At the HSE06@PBE level, the (010) face of M'-yttrium tantalate in P2/c (film 16.3 angstroms in thickness) shows an EA of 2.8 eV.
According to r2SCAN, a 2D form of VMo2ReS8 has an EA of 4.5 eV.
At the PBEsol level, the (11-20) face of rhombohedral Mn2SeTe in R3m (film 4.2 angstroms in thickness) (remark: not the ground state) shows an EA of 4.3 eV.
In the lab, BN (cubic, F-43m) shows an electron affinity of -0.3 eV. At the optB88-vdW level, a 2D form of orthorhombic boron nitride in Fmm2 (4-layer-thick film) shows an EA of 2.2 eV.
At the PW91 level, a sheet of GaBi2SbTe6 shows an EA of 4.9 eV.
At the LDA level, the (001) face of scheelite-type strontium molybdate (film 6.1 angstroms in thickness) shows an EA of 3.4 eV.
According to PBE, a 2D form of monoclinic HfTiS4 in C2/c (2-layer-thick film) has an EA of 5.7 eV.
In the lab, CdS (P63mc) shows an electron affinity of 4.8 eV (single crystal, photoemission). At the PBE level, the (11-20) surface of wurtzite CdS in P63mc (10.3 Å film) shows an EA of 4.3 eV.